1. Zr2TiSiO8 (I-4): MACE-MPA-0+D3(BJ) (machine-learned potential) (remark: without LO-TO splitting) top zone-centre optical mode 794 cm^-1
2. rock salt ScN (Fm-3m, No. 225): SevenNet-0 (machine-learned potential) (remark: without LO-TO splitting) top zone-centre optical mode 217 cm^-1; vs experiment: ScN (Fm-3m): highest zone-centre phonon 340.7 cm⁻¹ (film, spectroscopic ellipsometry)
3. Mo$_{3}$WS$_{8}$ (molybdenum tungsten sulfide) (Imm2, No. 44): PET-OMAD-S+D3(BJ) (machine-learned potential) (remark: without LO-TO splitting) top zone-centre optical mode 469 cm^-1
4. RbCdCl3 (P63mc): PBEsol (remark: without LO-TO splitting) top zone-centre optical mode 259 cm^-1
5. InGaAl2N4 (#156), +3% uniaxial strain along [0001]: PBE (remark: without LO-TO splitting) top zone-centre optical mode 751 cm^-1
6. MoSSe, sheet, +3% biaxial strain in its plane: r2SCAN (remark: without LO-TO splitting) top zone-centre optical mode 427 cm^-1
7. AgNa$_{7}$O$_{4}$ (silver sodium oxide) (R-3m, No. 166): MACE-MPA-0 (machine-learned potential) (remark: without LO-TO splitting) top zone-centre optical mode 479 cm^-1
8. GaAlN$_{2}$ (gallium aluminum nitride) (P4/mmm, No. 123): PBEsol (remark: without LO-TO splitting) top zone-centre optical mode 642 cm^-1